[DFT (r2SCAN)] La3Bi2Te (space group Immm, no. 71), (103) facet: surface energy γ = 0.50 J/m²
[r2SCAN+D4] orthorhombic Bi2SiO5 (space group Cmc21, no. 36): bulk modulus B_0 = 82 GPa [measured: Bi2SiO5 (monoclinic ferroelectric, Cc): bulk modulus 69 GPa (300 K, high-pressure synchrotron powder XRD)]
[DFT (r2SCAN)] Mg2Rh5ZnB2 (space group P4/mbm, no. 127): theoretical E_g = 0.00 eV
[DFT (r2SCAN)] U3Fe2Si7 (space group Cmmm, no. 65): magnetic moment per atom = 0.00 μB/atom
[DFT (r2SCAN)] Ba2NbO(PO4)2F (space group P1), (101) surface: surface energy γ = 0.54 J/m²
[DFT (r2SCAN)] Cu2InAlSeS3 (space group P1, no. 1): rigidity modulus = 30 GPa, Young's modulus of elasticity = 80 GPa
[DFT (r2SCAN)] Cd5ZnO6 (space group C2/m, no. 12): theoretical density = 8.02 g/cm³, decomposition energy ΔE_d (compound minus competing phases) = 43 meV/atom, cohesive energy = 3.25 eV per atom
[the study of a defect (r2SCAN, against HSE06's band edges)] CdZn3S4 (space group P-43m, no. 215), H_i: defect formation energy for a midgap Fermi level, minimized over the allowed atomic chemical potentials = 1.70 eV